{"compound": "Mg3VO4", "space_group": "Cmmm", "system": "Ta substituting for V, 1 in 4", "method": "r2SCAN meta-GGA", "net spin moment of the cell [μB]": 0.000, "largest spin moment on one atom [μB]": 2.314}
{"compound": "ordered Al₀.₅In₀.₅N", "space_group": "P4/mmm, no. 123", "method": "DFT (PBEsol)", "elastic Debye temperature [K]": 682.2}
{"compound": "HfN₄V₃", "space_group": "Pm3̄m, no. 221", "method": "HSE06 hybrid DFT", "calculated band gap [eV]": 0.00}
{"compound": "ordered PdIn₀.₇₅Al₀.₂₅", "space_group": "P4/mmm, no. 123", "method": "HSEsol", "remark": "doubtful", "density of states within about 0.4 eV of the Fermi level [states/eV per atom]": 0.231}
{"compound": "CoFeNi₃", "space_group": "Cmcm, no. 63", "system": "(001) facet, thickness t = 5.2 Å", "method": "r2SCAN meta-GGA", "mean distance to the nearest neighbour [Å]": 2.419, "distance between the film's outermost nuclei [Å]": 3.475, "shortest distance between two atoms [Å]": 2.393}
{"compound": "Bi₂MgSr₂", "space_group": "Cmc2₁, no. 36", "system": "(110) facet, thickness t = 14.1 Å", "method": "PET-MAD-S 1.6 (machine-learned potential)", "surface energy [J/m²]": 0.79}
{"compound": "stibnite S₃Sb₂", "space_group": "Pnma, no. 62", "system": "Mn on the Sb site (5-fold site), 1 out of 16", "method": "PET-OMat-S+D3(BJ) (machine-learned potential)", "substitution energy [eV]": -0.19}
{"compound": "CrNb₂Ru", "space_group": "P4/mmm, no. 123", "system": "(110) facet, thickness t = 6.6 Å", "method": "r2SCAN meta-GGA", "mean distance to the nearest neighbour [Å]": 2.648, "distance between the film's outermost nuclei [Å]": 4.542, "shortest distance between two atoms [Å]": 2.571}
{"compound": "Ir₂Ni₈Zn", "space_group": "C2/m, no. 12", "system": "(001) facet, thickness t = 10.9 Å", "method": "optB88-vdW", "work function [eV]": 4.72}
{"compound": "Ca₆FO₅", "space_group": "C2/m, no. 12", "system": "(010) facet, thickness t = 5.1 Å", "method": "DFT (PBEsol)", "work function [eV]": 2.35}
{"compound": "CaGa₂O₆Sn", "space_group": "R3̄, no. 148", "method": "DFT-LDA", "electron effective mass [electron masses]": 0.34}
{"compound": "CrPd₅Te", "space_group": "P4/mmm, no. 123", "system": "neutral Pd on the Te site, 28-atom simulation cell, with respect to the elemental phases", "method": "vdW-DF-cx", "remark": "not the ground state; doubtful: it includes the strain energy of another functional's geometry", "formation energy [eV]": 1.55}
{"compound": "Ir₃La₂PtSn₄", "space_group": "P4̄m2, no. 115", "system": "neutral Pt self-interstitial, 30-atom host supercell", "method": "r²SCAN+D3(BJ)+SOC", "density of states within about 0.4 eV of the Fermi level [states/eV per atom]": 0.579}
{"compound": "HfIn2", "system": "(001) film, about 13 Å thick, with Zn for the outermost In", "method": "DFT (PBEsol)", "density of states within about 0.2 eV of the Fermi level [states/eV per atom]": 0.549}
{"compound": "CdSe", "space_group": "P4₂/mnm, no. 136", "method": "PET-MAD-S 1.6 (machine-learned potential)", "volume [Å³ per atom]": 30.3, "experimental value": "CdSe (P63mc): volume = 28.05 Å³/atom (diffraction)"}
{"compound": "Hf₂Pt₉Ta", "space_group": "P4/mmm, no. 123", "method": "HSE06 hybrid DFT", "density of states within about 0.4 eV of the Fermi level [states/eV per atom]": 0.445}